Computed values

Formula & Space group & Case & Method & Remark & Result & lab value \\
\hline
MoSeTe & - & 2D form & HSE & - & calculated bandgap energy 1.9 eV & - \\
VNbO$_{4}$ & No. 119 & - & GGA-PBEsol & - & ΔH$_{f}$ -2.6 eV atom⁻¹ & - \\
HfMgZn4 & Pmma & 2 + 2 superlattice & PET-MAD-S 1.6 (machine-learned potential) & - & incompressibility 87 GPa & - \\
InTe & - & 2D form, two layers, turned 180°, Te over In & RPBE+D3(BJ) & - & calculated direct gap E$_{g}$,dir 1.163 eV & - \\
Co₂NiIrAl₄ & #123 & 1 + 1 superlattice & GGA-PBEsol & doubtful & largest atomic spin magnetic moment 0.059 μB & - \\
AlGaNP & No. 7 & 2 + 2 superlattice & GGA-PBE & - & density of states N(E) averaged over approximately E$_{F}$ ± 0.4 eV 0.070 states/eV per atom & - \\
NaLiAs$_{2}$Se$_{4}$ & No. 8 & 2 + 2 superlattice & GGA-PBEsol & doubtful & electron effective mass 0.11 m_0 & - \\
wurtzite HgS & No. 186 & - & r²SCAN & - & mean atomic volume 26 Å3/atom & HgS (F-43m): volume = 25.05 Å³/atom (diffraction) \\
TaNbCN & No. 25 & 1 + 1 superlattice & LDA & - & density of states N(E) averaged over approximately E$_{F}$ ± 0.4 eV 0.508 states/eV per atom & - \\
Ga$_{2}$SeS & - & 2D form, two layers, parallel, S over Se & LDA & - & calculated direct gap E$_{g}$,dir 1.726 eV & - \\
rutile (TiO$_{2}$) & - & - & MACE-MPA-0 (machine-learned potential) & - & mean atomic volume 11 Å3/atom & volume = 10.41 Å³/atom (diffraction) \\
HfTaZr$_{2}$Nb$_{2}$N$_{6}$ & No. 156 & 1 + 1 superlattice & r²SCAN & - & density of states N(E) averaged over approximately E$_{F}$ ± 0.4 eV 0.372 states/eV per atom & - \\
BiSbSeTe$_{2}$ & - & 2D form, two layers, parallel, Te over Se & optB86b-vdW & doubtful & VBM depth below vacuum 5.0 eV & - \\
ZrTi$_{2}$VSi$_{2}$Ge$_{2}$ & No. 25 & 1 + 1 superlattice & GGA-PBE & - & density of states N(E) averaged over approximately E$_{F}$ ± 0.4 eV 0.621 states/eV per atom & - \\
PdCl$_{2}$ & No. 15 & - & HSE06@PBE & - & calculated bandgap energy 2.2 eV & - \\
GeSSe & No. 156 & - & r²SCAN+D3(BJ) & - & electron effective mass 0.36 m_0 & - \\